DFT results

Si1 Y3 (space group Pnma); DFT-r2SCAN; volume: 28.0 Å³ per atom
Cd2 S1 Se1 Te4 Zn4 (space group Cm); PET-OMat-S (machine-learned potential); volume: 29.0 Å³ per atom
Au8Sn (space group I4/mmm); DFT-r2SCAN; volume: 18.1 Å³ per atom
Nb3 Se1 (space group Pm-3n); DFT-r2SCAN; volume: 16.9 Å³ per atom
Nd1 S6 Y3 (space group P2_1/m); DFT-PBEsol; volume: 22.8 Å³ per atom
AgGa2AsS2 (space group F222); PET-OMat-S (machine-learned potential); volume: 22.8 Å³ per atom
Au6AgSn8 (space group R-3); DFT-PBEsol; volume: 23.4 Å³ per atom
Ag1 Pb8 Pd1 (space group C222); EAM (force field); volume: 29.3 Å³ per atom
Ga1 O4 Ta1 (space group Pna2_1); PET-MAD-S 1.6 (machine-learned potential); volume: 10.6 Å³ per atom
In2 La1 Pd1 (space group Cmcm); DFT-r2SCAN; volume: 23.8 Å³ per atom; vs lab value: volume = 23.24 Å³/atom (diffraction)
Hg3Zn3SeS3Te2 (space group Cm); PET-OMat-S (machine-learned potential); volume: 27.2 Å³ per atom
ZnCdGe2P2As2 (space group C2); PET-OMAD-S (machine-learned potential); volume: 22.2 Å³ per atom
ordered Hf0.25Zr0.75TiAs (space group Amm2); DFT-r2SCAN; volume: 17.6 Å³ per atom
C1 I2 Y2 (space group R-3m); r²SCAN+D3(BJ); volume: 27.0 Å³ per atom
Mn3 Ta1 V2 (space group P4/mmm); DFT-r2SCAN; volume: 12.5 Å³ per atom
Pb4CdS3Se2 (space group I4mm); PET-MAD-S 1.6 (machine-learned potential); volume: 26.7 Å³ per atom
Au1 Ba1 In3 (space group I4mm); DFT-r2SCAN; volume: 27.9 Å³ per atom
Ir2 O8 Ru1 Ti1 (space group Imm2); BLYP; volume: 11.2 Å³ per atom
ScZrGa4 (space group Imm2); DFT-r2SCAN; volume: 17.5 Å³ per atom
Co2 Fe1 Pd2 (space group P-1); DFT-PBEsol; volume: 12.4 Å³ per atom
As1 P1 Sc4 Se2 (space group P2/m); DFT-r2SCAN; volume: 20.1 Å³ per atom
Fe1 N1 Pt1 Ti2 (space group Cmmm); MACE-MPA-0 (machine-learned potential); volume: 12.6 Å³ per atom
scrutinyite (PbO2); DFT-r2SCAN; volume: 13.7 Å³ per atom; vs lab value: volume = 13.49 Å³/atom (diffraction)
Ge2 Ir1 Ti2 (space group C2/m); PET-OMat-S (machine-learned potential); volume: 16.3 Å³ per atom